Calculated properties

We ran SevenNet-l3i5 (machine-learned potential) on o-hafnium(IV) oxide [No. 29] and found that its V/N is 11.3 Å^3/atom. In the lab, HfO2 (P21/c) shows a volume of 11.53 Å³/atom (diffraction).

When an atomically thin sheet of In2PBr is calculated with DFT-PBE, the calculated minimum direct band gap is 0.861 eV.

When trigonal Mg6S5Te [No. 156] is calculated with HSE06@PBE, the calculated minimum direct band gap is 1.929 eV.

When In2GaP2As [P3m1] is calculated with PBEsol+D3(BJ) (remark: doubtful: it includes the strain energy of another functional's geometry), the formation energy per atom is -0.16 eV atom⁻¹.

When CaMn2O4 [C2/c] is calculated with WC+U, the magnetic moment per atom is 0.00 μB/atom.

We ran DFT-PBE on monoclinic Mg4AuBi2Sb3 [No. 6] and found that its formation energy per atom is -0.10 eV atom⁻¹.

We ran PBE+D3(BJ) on monoclinic MoW3Te8 [No. 6] (uniaxially strained by -3.6% along [100], zero transverse strain) and found that its mean NN distance is 2.729 Å, its d_min(Te–first shell) is 2.708 Å and its d_max from Te to its first coordination shell is 2.788 Å.

We ran DFT-PBE on rhombohedral Al2AsSb [No. 160] (ε_biax = -0.8% in the (0001) plane) and found that its min. optical phonon freq. at Γ (imag. as negative) is 59.35 cm⁻¹.

We ran DFT (LDA) on Ga3AlAs3Sb [Cm] (+1.6% uniaxial strain along [001], other dimensions held) (remark: doubtful: the gap is so narrow that the bands may be crossed or inverted) and found that its calculated energy band gap is 0.07 eV.

We ran DFT-PBEsol on rock-salt scandium(III) nitride [No. 225] (ε_biax = +1% in the (111) plane) and found that its V/N is 11.3 Å^3/atom. Experiment gives unstrained ScN (Fm-3m) a volume of 11.46 Å³/atom (diffraction).

When rhombohedral NbV2MoSe6 [No. 146] is calculated with RPBE (remark: doubtful), the magnetic moment per atom is 0.20 μB/atom.

We ran GFN1-xTB (tight binding) on orthorhombic MoW3S8 [No. 44] (biaxially strained by +1.6% in the (001) plane, cell otherwise fixed) and found that its direction-averaged hole mass mh (harmonic mean) is 0.816 mₑ, its strain energy is 3.893 meV per atom and its mean biaxial stress (tension positive) is 2.154 GPa.

When trigonal Ge7Si5 [No. 156] is calculated with DFT-PBE, the formation energy per atom is 0.02 eV atom⁻¹.

When monoclinic SrLuAl4Ge4 [No. 10] (ε_biax = +0.8% in the (001) plane) is calculated with DFT-PBE, the d_max from Al to its first coordination shell is 2.630 Å and the (001) out-of-plane strain is -0.574 %.

When tetragonal CuGe3Se3Te [No. 123] is calculated with MACE-MPA-0 (machine-learned potential), the min. optical phonon freq. at Γ (imag. as negative) is -79.34 cm⁻¹.

When tetragonal Co2NF [No. 115] is calculated with DFT-PBEsol (remark: doubtful), the electronic DOS in a window of about ±0.2 eV centered on the Fermi energy is 0.418 states/eV per atom.